Q: What does r²SCAN give for Zr3Al4C6 (R-3m)?
A: The volume is 12 Å3/atom.
In experiments on Zr3Al4C6 (R3m), the volume is 11.97 Å³/atom (diffraction).

Q: What does r2SCAN+rVV10 give for Ga2Si4O11 (P-1)?
A: The volume is 13 Å3/atom.

Task: estimate the r²SCAN result for Zn2NBr (Pna21).
Answer: volume 18 Å3/atom

Q: What does r²SCAN give for Na2ZnS2 (Ibam)?
A: The volume is 21 Å3/atom.

Q: What does HSE give for LiTl5O8 (F-43m)?
A: The volume is 15 Å3/atom.

Q: What does r²SCAN give for Fe3CoAl4 (I4/mmm)?
A: The volume is 12 Å3/atom.

Q: What does r2SCAN+rVV10 give for Ba3Si4P6 (P21/m)?
A: The volume is 24 Å3/atom.
In experiments on it, the volume is 23.99 Å³/atom (diffraction).

Task: estimate the r²SCAN result for Fe5B3 (I4/mcm).
Answer: volume 9 Å3/atom

Q: What does r²SCAN give for O3-NaScO2?
A: The volume is 12 Å3/atom.
When it is measured, the volume is 11.77 Å³/atom (diffraction).

Task: estimate the optB86b-vdW result for Y2CH2 (P-3m1).
Answer: volume 14 Å3/atom
In experiments on Y2CH2 (P-3m1), the volume is 13.88 Å³/atom (diffraction).

Task: estimate the r2SCAN+rVV10 result for TaRu2 (I4/mmm).
Answer: volume 15 Å3/atom

Q: What does HSE give for Cu2GaBS4 (I-4)?
A: The volume is 16 Å3/atom.

Q: What does r²SCAN give for BaNb4O6 (P4/mmm)?
A: The volume is 13 Å3/atom.

Task: estimate the r²SCAN result for Zr2CoNi (Fm-3m).
Answer: volume 16 Å3/atom

Task: estimate the r²SCAN result for La3CoZn (C2/m).
Answer: volume 27 Å3/atom

Q: What does r2SCAN+rVV10 give for hcp Sc?
A: The volume is 25 Å3/atom.
Experimentally, it has a volume of 24.97 Å³/atom (diffraction).

Task: estimate the r²SCAN result for CuMg2AlSe4 (I-42m).
Answer: volume 24 Å3/atom

Task: estimate the r²SCAN result for Pt2InBi (P-6m2).
Answer: volume 22 Å3/atom

Task: estimate the r2SCAN+U result for Y3VO6 (Ia-3).
Answer: volume 14 Å3/atom

Q: What does r²SCAN give for Hf3Sb (I-4)?
A: The volume is 22 Å3/atom.

Q: What does r²SCAN give for SrCuScTe3 (Cmcm)?
A: The volume is 28 Å3/atom.

Q: What does r²SCAN give for TiNbB4 (P6/mmm)?
A: The volume is 9 Å3/atom.

Task: estimate the r²SCAN result for CaIr3B2 (P6/mmm).
Answer: volume 13 Å3/atom

Task: estimate the r2SCAN+rVV10 result for Ba2MgS3 (Pnma).
Answer: volume 27 Å3/atom